| Crystal | Space group | System | Theory | Remark | Result | experiment |
|---|---|---|---|---|---|---|
| ZrTiGeSi$_3$ | C2 | - | PBEsol | - | near-Fermi-level density of states (DOS, window half-width ≈ 0.4 eV) 0.362 states/eV per atom | - |
| IrCoCdSi (iridium cobalt cadmium silicide) | P4mm | (110) facet, film thickness 4.0 Å | PBEsol | - | surface energy γ 1.85 J/m2 | - |
| Sn$_3$S$_2$Se | P-3m1 | - | PBEsol | - | unit-cell parameter a 4.116 Å; unit-cell parameter c 10.04 Å | - |
| MgCd$_4$HgSe$_6$ (magnesium cadmium mercury selenide) | Cm | - | r²SCAN | - | hole effective mass (harmonic mean over directions) 0.290 m_e | - |
| rhombohedral BaTiO3 | R3m | Sb substituting for Ti, 1 in 7 | PBE | doubtful: it includes the strain energy of another functional's geometry | energy of substitution 5.97 eV | - |
| Ti$_4$Co$_7$Ge$_6$ (titanium cobalt germanide) | Im-3m | neutral Ge on the Co site (Ge$_{\mathrm{Co}}$) (6-fold site), 34 atoms per supercell, pure elements as reference | optB86b-vdW | doubtful: it includes the strain energy of another functional's geometry | ΔE$_f$ 4.62 eV | - |
| CrVO$_3$ (chromium vanadium oxide) | R32 | substitutional Mg impurity at the Cr site (Mg$_{\mathrm{Cr}}$), site fraction 1/8 | PBE | doubtful: the moment doesn't fit the electron count, so bands are partly filled on this k-mesh | net spin magnetisation per cell 2.833 μ_B; maximum site-projected spin moment 2.224 μ_B | - |
| NaLiSc4Au2O8 | P-1 | - | PBE | - | mean interatomic distance between lithium and its 2 nearest neighbouring atoms 1.951 Å | - |
| hexagonal NiS | - | - | WC | doubtful: it includes the strain energy of another functional's geometry | heat of formation -0.37 eV per atom | formation enthalpy = -92.8 kJ/mol (NiAs type, 298 K) |
| ordered Ge$_{0.5}$Si$_{0.5}$O$_2$ | C222$_1$ | substitutional N impurity at the O site (N$_{\mathrm{O}}$) (site 1 of 2), site fraction 1/16 | PBE | - | unit-cell parameter a 7.238 Å; lattice parameter b 7.209 Å; unit-cell parameter c 7.081 Å; mean distance between the dopant and its 2 nearest neighbours 1.780 Å; relative variation of the volume per atom 0.642 % | - |
| ThWB$_4$ (thorium tungsten boride) | Cmmm | (010) facet, film thickness 9.6 Å | PBEsol | - | electron work function 3.18 eV | - |
| Hf-Ta compound Hf$_2$Ta$_3$ | C2/m | - | LDA | - | volume 18.5 Å^3/atom | - |
| Mg2Hg2TeSe3 | R3m | P substituting for Se (site 2 of 3), 1 in 12 | LDA | doubtful: the moment doesn't fit the electron count, so bands are partly filled on this k-mesh | net spin magnetisation per cell 0.509 μ_B; maximum site-projected spin moment 0.087 μ_B | - |
| NbWS$_2$Te$_2$ | P-6m2 | neutral W monovacancy (V$_{\mathrm{W}}$), 24 atoms per supercell, pure elements as reference | PET-OMat-S (machine-learned potential) | doubtful: it includes the strain energy of another functional's geometry | ΔE$_f$ 1.95 eV | - |
| Si3C2Ge | C2221 | (110) surface, 13.6 Å film | PBE | doubtful: it includes the strain energy of another functional's geometry | surface energy γ 1.17 J/m2 | - |
| rutile VO2 | P42/mnm | (100) surface, 9.1 Å film | r²SCAN+rVV10 | - | electron work function 5.97 eV | VO2 (P21/c): work function = 4.81 eV |
| altaite (PbTe) | - | - | PBE | - | volume 35.4 Å^3/atom | volume = 33.60 Å³/atom (diffraction) |
| zircon-type YPO$_4$ | - | substitutional Ge impurity at the P site (Ge$_{\mathrm{P}}$), site fraction 1/6 | r²SCAN | - | net spin magnetisation per cell 0.996 μ_B; maximum site-projected spin moment 0.101 μ_B | - |
| black orthorhombic CsPbI$_3$ | - | (010) facet, film thickness 9.8 Å | HSEsol | - | ionization potential (IP) 6.41 eV | CsPbI3 (orthorhombic perovskite, Pnma): ionisation energy = 6.25 eV (film, UPS with fitted band onset) |
| wurtzite GaP | P63mc | (10-10) surface, 6.6 Å film | r²SCAN | - | ionization potential (IP) 5.54 eV | GaP (F-43m): ionisation energy = 5.86 eV |
| ScSbSeTe$_2$ | R3m | - | LDA | - | bulk modulus B$_0$ 40 GPa | - |
| In3P2As | P3m1 | (11-20) surface, 10.5 Å film | r²SCAN | - | computed VBM–CBM gap 1.28 eV | - |
| hexagonal CdS | - | - | revPBE+D3(BJ) | - | computed maximum gap around the Fermi energy 1.326 eV; computed gap between the highest occupied and lowest unoccupied levels 1.326 eV | band gap = 2.42 eV (wurtzite, at Γ) |
| ordered Mg$_{0.5}$Cd$_{0.5}$Te | P4/mmm | substitutional Bi impurity at the Cd site (Bi$_{\mathrm{Cd}}$), site fraction 1/8 | TPSS | - | near-Fermi-level density of states (DOS, window half-width ≈ 0.4 eV) 0.104 states/eV per atom | - |
| B1 ScN | - | (001) facet, film thickness 6.8 Å | PBEsol | - | electron affinity 3.23 eV | - |
| cubic CuTi$_2$S$_4$ | - | - | PBE | doubtful | near-Fermi-level density of states (DOS, window half-width ≈ 0.4 eV) 0.479 states/eV per atom | - |
| SnZnSi$_2$O$_6$ | C2/c | (001) facet, film thickness 5.1 Å | r²SCAN | - | surface energy γ 0.69 J/m2 | - |
| PbF$_4$ (lead fluoride) | I4/mmm | sheet, 3 ML | r²SCAN+rVV10 | - | effective mass of electrons 0.75 m_e | - |
| HfSiO$_4$ | F-43m | neutral Hf monovacancy (V$_{\mathrm{Hf}}$), supercell size: 24 atoms | PBE | - | net spin magnetisation per cell 4.003 μ_B; maximum site-projected spin moment 0.675 μ_B | - |
| B2NP | R3m | (11-20) surface, 8.7 Å film | PBEsol | - | ionization potential (IP) 4.87 eV | - |
| Li-Mg-Ga compound LiMg$_2$Ga | Fm-3m | neutral Li on the Ga site (Li$_{\mathrm{Ga}}$), supercell size: 32 atoms | r²SCAN+rVV10 | - | near-Fermi-level density of states (DOS, window half-width ≈ 0.4 eV) 0.203 states/eV per atom | - |
| NiCo$_2$S$_4$ (nickel cobalt sulfide) | I4$_1$/amd | substitutional Pd impurity at the Co site (Pd$_{\mathrm{Co}}$), site fraction 1/8 | PBE | - | near-Fermi-level density of states (DOS, window half-width ≈ 0.4 eV) 0.516 states/eV per atom | - |